Calculations on rhombohedral ordered AlP0.2As0.8 (R3m) with r2SCAN yield a density of 3.452 g/cm³, a mean distance to the nearest neighbour of 2.430 Å, a lattice constant a of 3.987 Å and a mean distance from the Al site to its 4 nearest neighbours of 2.441 Å.
With r2SCAN, we obtain for Fr5HCl4 (I4/m) a density of 4.747 g/cm³, a mean distance to the nearest neighbour of 3.438 Å, a lattice constant a of 11.14 Å, a lattice constant c of 7.091 Å and a mean distance from the Cl site to its 6 nearest neighbours of 3.560 Å.
With PBEsol, we obtain for monoclinic Nb-V-Mo compound Nb2VMo (C2) a density of 8.723 g/cm³, a mean distance to the nearest neighbour of 2.680 Å, a mean distance from V to its 8 nearest neighbours of 2.730 Å and a mean distance from Nb to its 8 nearest neighbours of 2.763 Å.
With r2SCAN, we obtain for TaZnNi (P63/mmc) a density of 12.18 g/cm³, a mean distance to the nearest neighbour of 2.521 Å, a lattice constant a of 4.302 Å, a lattice constant c of 5.187 Å and a mean distance from the Zn site to its 14 nearest neighbours of 2.772 Å.
Calculations on SnCd2Zn3Te6 (P3m1) with HSE06 yield a density of 5.388 g/cm³, a mean distance to the nearest neighbour of 2.761 Å, a lattice constant a of 4.469 Å, a lattice constant c of 23.26 Å and a mean distance from the Sn site to its 4 nearest neighbours of 3.108 Å.
With r2SCAN, we obtain for TaNb3AsN3 (Pmm2) a density of 9.558 g/cm³, a mean distance to the nearest neighbour of 2.295 Å, a lattice constant a of 2.891 Å, a lattice constant b of 2.985 Å, a lattice constant c of 11.61 Å and a mean distance from the N site to its 6 nearest neighbours of 2.244 Å.
With r2SCAN, we obtain for IrRu3 (Imm2) a density of 15.06 g/cm³, a mean distance to the nearest neighbour of 2.652 Å, a lattice constant a of 2.710 Å, a lattice constant b of 8.578 Å, a lattice constant c of 4.700 Å and a mean distance from Ru to its 12 nearest neighbours of 2.683 Å.
Calculations on tetragonal vanadium niobium carbide VNbC2 (I4_1/amd) with r2SCAN yield a density of 6.841 g/cm³, a mean distance to the nearest neighbour of 2.127 Å, a lattice constant a of 4.345 Å, a lattice constant c of 8.632 Å and a mean distance from the V site to its 6 nearest neighbours of 2.153 Å.
Calculations on orthorhombic Ta-Co-Al compound TaCo2Al2 (Fmmm) with r2SCAN yield a density of 8.667 g/cm³, a mean distance to the nearest neighbour of 2.528 Å and a mean distance from Ta to its 12 nearest neighbours of 2.861 Å.
Calculations on monoclinic Ti-Au compound Ti2Au3 (C2/m) with r2SCAN yield a density of 13.49 g/cm³, a mean distance to the nearest neighbour of 2.829 Å, a lattice constant a of 9.111 Å, a lattice constant b of 4.029 Å, a lattice constant c of 6.474 Å and a β of the conventional cell of 134.6 °.
Calculations on monoclinic ordered InBr0.25Cl0.75 (Cm) with PBEsol yield a density of 4.739 g/cm³, a mean distance to the nearest neighbour of 2.863 Å, a lattice constant a of 8.625 Å, a lattice constant b of 8.833 Å, a lattice constant c of 6.337 Å and a β of the conventional cell of 110.4 °.
Calculations on tetragonal Zr-Cr-Ga compound ZrCr5Ga2 (P-4m2) with r2SCAN yield a density of 7.654 g/cm³, a mean distance to the nearest neighbour of 2.299 Å, a lattice constant a of 4.779 Å, a lattice constant c of 4.662 Å and a mean distance from the Zr site to its 2 nearest neighbours of 2.331 Å.
With r2SCAN+D3(BJ), we obtain for ZrSnS4 (P3m1) (2 + 2 superlattice) a density of 4.074 g/cm³, a mean distance to the nearest neighbour of 2.566 Å, a lattice constant a of 3.665 Å, a lattice constant c of 23.69 Å, a mean distance from Sn to its 6 nearest neighbours of 2.571 Å and a mean distance from Zr to its 6 nearest neighbours of 2.561 Å.
Calculations on cubic Hf-Au-Ni-Zn compound HfAuNiZn (F-43m) with r2SCAN yield a density of 13.25 g/cm³, a mean distance to the nearest neighbour of 2.729 Å, a lattice constant a of 6.303 Å and a mean distance from the Ni site to its 8 nearest neighbours of 2.729 Å.
With r2SCAN, we obtain for orthorhombic HgMg2STe2 (Imm2) a density of 4.860 g/cm³, a mean distance to the nearest neighbour of 2.658 Å, a lattice constant a of 4.447 Å, a lattice constant b of 4.464 Å, a lattice constant c of 18.47 Å and a mean distance from the Mg site to its 4 nearest neighbours of 2.709 Å.
Calculations on monoclinic Ge3NbSiTi (C2) with r2SCAN yield a density of 6.872 g/cm³, a mean distance to the nearest neighbour of 2.602 Å, a lattice constant a of 4.961 Å, a lattice constant b of 8.605 Å, a lattice constant c of 5.031 Å and a β of the conventional cell of 119.5 °.
Calculations on rhombohedral ordered HgS0.25Se0.5Te0.25 (R3m) with r2SCAN yield a density of 7.730 g/cm³, a mean distance to the nearest neighbour of 2.656 Å, a lattice constant a of 4.394 Å, a lattice constant c of 43.16 Å and a mean distance from the Hg site to its 4 nearest neighbours of 2.696 Å.
Calculations on monoclinic ordered AlTe0.5Se0.5 (C2) with r2SCAN yield a density of 4.765 g/cm³, a mean distance to the nearest neighbour of 2.731 Å, a lattice constant a of 6.935 Å, a lattice constant b of 12.04 Å, a lattice constant c of 6.928 Å and a β of the conventional cell of 109.6 °.
Calculations on tetragonal ordered Cs0.5Rb0.5CdSb (P4mm) with r2SCAN yield a density of 5.270 g/cm³, a mean distance to the nearest neighbour of 3.240 Å, a lattice constant a of 4.944 Å, a lattice constant c of 8.854 Å and a mean distance from the Sb site to its 4 nearest neighbours of 2.990 Å.
Calculations on tetragonal lanthanum ruthenium arsenide LaRu2As2 (I4/mmm) with r2SCAN yield a density of 8.538 g/cm³, a mean distance to the nearest neighbour of 2.600 Å, a lattice constant a of 4.175 Å, a lattice constant c of 10.96 Å and a mean distance from the As site to its 5 nearest neighbours of 2.542 Å. In the lab, it shows a = 4.183, c = 10.59 Å (polycrystal).
Calculations on orthorhombic Ni-Fe compound NiFe3 (Pmmm) with r2SCAN yield a density of 8.002 g/cm³, a mean distance to the nearest neighbour of 2.436 Å, a lattice constant a of 2.491 Å, a lattice constant b of 3.859 Å, a lattice constant c of 4.883 Å and a mean distance from the Fe site to its 12 nearest neighbours of 2.557 Å.
With r2SCAN+D3(BJ), we obtain for trigonal ordered WZrS3.5Se0.5 (P3m1) a density of 5.802 g/cm³, a mean distance to the nearest neighbour of 2.497 Å, a lattice constant a of 3.366 Å, a lattice constant c of 24.89 Å and a mean distance from the Zr site to its 6 nearest neighbours of 2.553 Å.
With r2SCAN+rVV10, we obtain for triclinic Br3ClCsOV (P1) a density of 3.897 g/cm³, a mean distance to the nearest neighbour of 2.312 Å, a lattice constant b of 6.385 Å and a mean distance from the Cs site to its 14 nearest neighbours of 3.745 Å.
Calculations on trigonal C5Si3Ta2 (P3m1) with r2SCAN yield a density of 7.066 g/cm³, a mean distance to the nearest neighbour of 1.940 Å, a lattice constant a of 3.184 Å, a lattice constant c of 13.55 Å and a mean distance from the Ta site to its 4 nearest neighbours of 2.073 Å.